r2SCAN meta-GGA predicts that BeCd2Zn5S8 (space group R3m) has a mean atomic volume of 20.3 Å3/atom.

PET-MAD-S 1.6 (machine-learned potential) gives orthorhombic TaMoGe2Si2 (space group Amm2) a bulk elastic modulus of 162 GPa.

r2SCAN meta-GGA gives Ba2ZnCd (space group Fm-3m) a mean atomic volume of 36.1 Å3/atom.

DFT (PBEsol) gives Co<sub>4</sub>Al<sub>3</sub>Sn (space group P4/mmm) (keeping the Co<sub>4</sub>Al<sub>3</sub>Ge lattice) a magnetic moment per atom of 0.12 μB per atom.

DFT (PBEsol) gives Ag<sub>2</sub>TiS<sub>3</sub> (space group Cc) (remark: doubtful) a mean clamped-ion dielectric constant of 10.27 and a direction-averaged n(0) of 3.204.

r2SCAN meta-GGA gives Si2CGe (space group Pmn21) (+2.4% uniaxial strain along [010], other dimensions held) a mean nearest-neighbour distance of 2.044 Å, a shortest Si–X distance (X in the first shell) of 1.938 Å and a longest Si–neighbour distance in the first coordination sphere of 2.017 Å.

AK13 predicts that KInS2 (space group I-4m2) has a theoretical E<sub>g</sub> of 3.11 eV.

PET-MAD-S 1.6 (machine-learned potential) predicts that Y2Zn6Ga (space group P-3m1) (remark: without LO-TO splitting) has a highest Γ-point phonon frequency of 203 cm-1.

r2SCAN meta-GGA gives Fe<sub>2</sub>CoNi<sub>3</sub> (space group P2/m) a magnetic moment per atom of 1.65 μB per atom.

r²SCAN+D3(BJ) predicts that I2Br (space group C2) has a unit-cell edge length a of 7.023 Å, a unit cell dimension b of 5.562 Å, a unit-cell parameter c of 12.77 Å, a volumetric mass density of 4.551 g cm⁻³, a mean nearest-neighbour distance of 2.759 Å and a β (conventional cell) of 102.4 °.

MACE-MPA-0 (machine-learned potential) predicts that Ce2Fe3CoP4 (space group C222) has a shear modulus (VRH average) of 75.04 GPa, an isotropic Young's modulus in the Voigt–Reuss–Hill (VRH) scheme of 188.9 GPa, a largest normal-mode wavenumber at the simulation cell's Brillouin-zone center of 381.2 cm-1, a Hill-averaged Poisson ratio of 0.259, a longitudinal acoustic velocity (polycrystalline average) of 5.678 km s⁻¹ and an aggregate shear-wave velocity V<sub>S</sub> of 3.238 km s⁻¹.

DFT (PBEsol) predicts that Pb<sub>3</sub>CdSTe<sub>3</sub> (space group R3m) has a heat of formation of -0.38 eV atom⁻¹.

DFT (PBEsol) predicts that Cu<sub>2</sub>HgSnSTe<sub>3</sub> (space group Cm) has a DOS within ~0.2 eV of E<sub>F</sub> of 0.087 states/eV per atom, a shear modulus (VRH average) of 20.26 GPa, an isotropic Young's modulus in the Voigt–Reuss–Hill (VRH) scheme of 54.21 GPa, a Hill-averaged Poisson ratio of 0.338, a longitudinal acoustic velocity (polycrystalline average) of 3.540 km s⁻¹ and an aggregate shear-wave velocity V<sub>S</sub> of 1.752 km s⁻¹.

Measurements on CuI (F-43m) find a bulk modulus of 36.6 GPa (powder, high-pressure neutron diffraction). DFT-LDA predicts that gamma-CuI (space group F-43m) has a bulk elastic modulus of 56 GPa.

PET-MAD-S 1.6 (machine-learned potential) gives Ca<sub>2</sub>CuInS<sub>4</sub> (space group I-42m) a heat of formation of -1.36 eV atom⁻¹.

PET-OMat-S (machine-learned potential) gives Mg<sub>2</sub>BeHg<sub>3</sub>Te<sub>6</sub> (space group P3m1) an elastic stiffness constant C<sub>44</sub> of 12.47 GPa, a Hill-averaged Poisson ratio of 0.335, a longitudinal acoustic velocity (polycrystalline average) of 3.032 km s⁻¹, an aggregate shear-wave velocity V<sub>S</sub> of 1.512 km s⁻¹ and a θ<sub>D</sub>^el of 156.2 K.

r2SCAN meta-GGA predicts that CuIrGeS4 (space group Imma) has a lowest zone-center optical phonon frequency (negative if imaginary) of 97.63 cm-1, a direction-averaged lattice contribution to the thermal conductivity at room temperature of 12.73 W m⁻¹ K⁻¹ and a κ<sub>l</sub>,avg (300 K, no isotope scattering) of 12.90 W m⁻¹ K⁻¹.

PET-MAD-S 1.6 (machine-learned potential) predicts that Hg<sub>6</sub>SSe<sub>4</sub>Te (space group P3m1) has a mean atomic volume of 30.1 Å3/atom.

DFT (PBEsol) gives Hg<sub>4</sub>SnPb<sub>3</sub>S<sub>4</sub> (space group P3m1) an elastic stiffness constant C<sub>44</sub> of 15.74 GPa, a largest normal-mode wavenumber at the simulation cell's Brillouin-zone center of 215.4 cm-1, a formation energy referenced to the P3m1 phases of HgSnS and HgPbS of -5.128 meV/atom, a Hill-averaged Poisson ratio of 0.327, a longitudinal acoustic velocity (polycrystalline average) of 2.288 km s⁻¹ and an aggregate shear-wave velocity V<sub>S</sub> of 1.161 km s⁻¹.

DFT (PBEsol) predicts that RhNi<sub>2</sub>Mg<sub>3</sub> (space group P4/mmm) has a bulk elastic modulus of 107 GPa.

When CdO (Fm-3m) is measured, the volume is 12.95 Å³/atom (diffraction). HISS gives wurtzite CdO (space group P6<sub>3</sub>mc) a mean atomic volume of 16.0 Å3/atom.

optB88-vdW gives trirutile-type NiTa<sub>2</sub>O<sub>6</sub> a theoretical E<sub>g</sub> of 1.00 eV.

r2SCAN meta-GGA predicts that Ca<sub>2</sub>VO<sub>4</sub> (space group I4/mmm) (keeping the Sr<sub>2</sub>VO<sub>4</sub> lattice) has a magnetic moment per atom of 0.14 μB per atom.

HSE06 hybrid DFT gives FrRbK<sub>2</sub>OBr<sub>2</sub> (space group I4mm) a m<sub>e</sub>* of 0.37 mₑ.